Calculations on a (001)-oriented film of cesium iodide (CsI) (about 12 Å thick, with Rb for the outermost Cs) with DFT (r2SCAN) yield a calculated band-gap energy of 4.33 eV.
Calculations on the (11-20) surface of magnesium tin nitride (MgSnN₂) (R3m) (6.8 Å film) with hybrid DFT (HSE06) yield a calculated band-gap energy of 1.38 eV. As measured, bulk MgSnN2 (alloy, Fm-3m) has a band gap of 2.3 eV.